When InAlAsP(11-20) surface (space group P3m1) (slab thickness = 6.2 Å) is calculated with PBEsol, the electron affinity is 4.28 eV.
When the (11-20) face of magnesium cadmium zinc oxide (MgCdZn2O4) (space group P3m1) (slab thickness = 8.4 Å) is calculated with PBE, the electron affinity is 4.49 eV.
When the (001) face of iron pyrite (FeS2) (slab thickness = 10.6 Å) is calculated with LDA (remark: doubtful), the electron affinity is 4.66 eV.
We ran HSE06@PBE on a two-dimensional crystal of Sn2GeZnO4 (space group Pm) (2 monolayers) (remark: doubtful) and found that its electron affinity is 2.60 eV.
When the (010) face of aluminum indium nitride (Al3InN4) (space group Cm) (slab thickness = 6.4 Å) is calculated with HSE06, the electron affinity is 3.36 eV.
We ran vdW-DF-cx on the (11-20) surface of PbSnSSe (space group R3m) (8.4 Å film) and found that its electron affinity is 3.66 eV.
When rutile titanium dioxide(110) surface (space group P4_2/mnm) (slab thickness = 13.0 Å) is calculated with PBE+U, the electron affinity is 4.80 eV. When TiO2 (rutile, P42/mnm) is measured, the electron affinity is 4 eV (single crystal, vacuum-reduced n-type, derived using Au work function 4.9 eV, Au Schottky barrier height).
When In3Ga2P2As3(11-20) surface (space group R3m) (slab thickness = 6.2 Å) is calculated with LDA, the electron affinity is 4.73 eV.
When β-sodium disulfide(11-20) surface (slab thickness = 11.3 Å) is calculated with PBE, the electron affinity is 2.95 eV.
We ran LDA on a two-dimensional crystal of bismuth telluride (Bi2Te3) (space group R-3m) (2 monolayers) and found that its electron affinity is 4.66 eV. Experiment gives Bi2Te3 (R-3m) an electron affinity of 5.2 eV.
We ran PBE+D3 on a two-dimensional crystal of indium gallium selenide (In2GaSe3) (remark: doubtful) and found that its electron affinity is 4.20 eV.
When a two-dimensional crystal of alpha-germanium selenide (3 monolayers) is calculated with HSE06@PBE, the electron affinity is 3.42 eV. As measured, GeSe (Pnma) has an electron affinity of 4.27 eV (ionisation energy less the band gap).
We ran PBEsol on hexagonal cadmium telluride(10-10) surface (slab thickness = 7.9 Å) and found that its electron affinity is 3.91 eV. As measured, CdTe (F-43m) has an electron affinity of 4.28 eV (p-type).
We ran HSE06@PBE on a two-dimensional crystal of Ga2TeSe (space group P3m1) (3 monolayers) (remark: doubtful) and found that its electron affinity is 4.14 eV.
When a (0001)-cut slab of alumina (Al2O3) (thickness ≈ 9 Å, Ga substituted for the outermost Al) is calculated with r2SCAN+D3(BJ), the electron affinity is 2.07 eV.
We ran PBE+D3(BJ) on a two-dimensional crystal of tungsten molybdenum sulfide (WMoS4) (space group Cm) (1-layer-thick film) and found that its electron affinity is 3.98 eV.
When rock-salt sodium chloride(110) surface (slab thickness = 10.1 Å) is calculated with PBE0@PBE, the electron affinity is 1.37 eV. In the lab, NaCl (rock salt, Fm-3m) shows an electron affinity of 0.5 eV (single crystal, from lowering of Na work function at Na colloids in NaCl, photoconductivity versus photoemission threshold).
When the (100) face of sodium scandium zinc nitride (NaScZn4N4) (space group P2/m) (slab thickness = 17.3 Å) is calculated with PBE0, the electron affinity is 1.77 eV.
We ran r2SCAN+D3(BJ) on a two-dimensional crystal of indium gallium sulfide (InGaS2) (space group P6_3mc) (1-layer-thick film) (remark: doubtful) and found that its electron affinity is 4.38 eV.
When the (11-20) face of gallium aluminum phosphide (GaAl2P3) (space group P3m1) (slab thickness = 7.7 Å) is calculated with PBE, the electron affinity is 4.31 eV.
When the (001) face of periclase (magnesium oxide) (slab thickness = 6.3 Å) is calculated with SCAN, the electron affinity is 1.42 eV. As measured, MgO (Fm-3m) has an electron affinity of 1 eV.
When the (010) face of indium gallium nitride (In3GaN4) (space group Cm) (slab thickness = 8.7 Å) is calculated with HSE06, the electron affinity is 4.54 eV.
When the (100) face of cesium lead bromide (CsPbBr3) (space group I4/mcm) (slab thickness = 4.1 Å) is calculated with PBE+D3, the electron affinity is 3.83 eV.
When alpha-cristobalite silica(001) surface (slab thickness = 7.1 Å) is calculated with PBE0@PBE, the electron affinity is 3.48 eV. In the lab, SiO2 (amorphous) shows an electron affinity of 0.9 eV (300 K, approximate).
We ran HSE06@PBE on SnSiO4(100) surface (space group Pmn2_1) (slab thickness = 5.9 Å) and found that its electron affinity is 5.79 eV.
When the (11-20) face of mercury zinc selenide (Hg4ZnSe5) (space group R3m) (slab thickness = 8.5 Å) is calculated with PBE, the electron affinity is 4.59 eV.
We ran PBE on the (11-20) surface of alpha-LiGaO2 (space group R-3m) (5.8 Å film) and found that its electron affinity is 3.32 eV.
When a two-dimensional crystal of Cu2WP2Cl2 is calculated with PBEsol (remark: doubtful), the electron affinity is 3.64 eV.
We ran LAK on a (100) film of ZrO2 (about 9 Å thick) and found that its electron affinity is 2.05 eV.
We ran HSE06@PBE on Al3PAs2(010) surface (space group Cc) (slab thickness = 17.9 Å) and found that its electron affinity is 4.22 eV.
We ran HSE06@PBE on the (110) face of hafnium tin oxide (HfSnO4) (space group C2/m) (slab thickness = 11.3 Å) and found that its electron affinity is 4.54 eV.
When a (10-10) film of InSb (about 12 Å thick) is calculated with r2SCAN, the electron affinity is 3.88 eV.